Computed values

Ca3RhCu (space group Pmmn), (001) surface, 19.4 Å film by r2SCAN => work function φ 3.27 eV
FrLi₂As (space group Pmmn, #59), (010) facet, slab thickness = 17.6 Å by HSE06 => surface energy γ 0.31 J m-2
Na4SeS3 (space group P3m1) by PBEsol => E_form -0.83 eV per atom
Ca9Sn3O2 (space group P-3m1) by HSE12 => calculated maximum bandgap in the neighbourhood of the Fermi energy 0.716 eV, calculated occupied-unoccupied gap 0.716 eV
TiNb₇ (space group I4/mmm, #139) by r2SCAN => electronic density of states near the Fermi level (within about 0.4 eV) 1.461 states/eV per atom
SrRh2Sn2 (space group Cmme), Sb substituting for Sn (5-fold site), 1 in 12 by PBEsol => substitutional energy -0.26 eV
NbWSSe₃ (space group Pmn2₁, #31), sheet, 3L by HSE06+D3(BJ) => calculated VBM–CBM gap 0.00 eV
ZrPt₅As (space group P4/mmm, #123), neutral Zr monovacancy, periodic cell with 28 atoms by rVV10 => electronic density of states near the Fermi level (within about 0.4 eV) 0.293 states/eV per atom
Ti₂TaRu₆Al₃ (space group P3̄m1, #164), (101̄0) facet, slab thickness = 7.4 Å by r²SCAN+SOC (remark: doubtful: it includes the strain energy of another functional's geometry) => surface energy γ 2.92 J m-2
β-MoB, (100) facet, slab thickness = 7.8 Å by vdW-DF3-opt2 => calculated VBM–CBM gap 0.00 eV; vs experiment: bulk MoB (β, Cmcm): band gap 0 eV (metallic, no gap)
Cu3Au-type Mn₃Sb by r2SCAN => cell length a 4.063 Å, calculated density 7.096 g/cm³, mean nearest-neighbor separation 2.873 Å, minimum distance between any two atoms 2.873 Å; vs experiment: a = 4.002 Å (diffraction)
Ir2S3 (space group Pbcn), (010) surface, 6.0 Å film by N12-SX (remark: doubtful: the run may have ended in a false, metastable or unconverged electronic or spin state) => calculated VBM–CBM gap 0.00 eV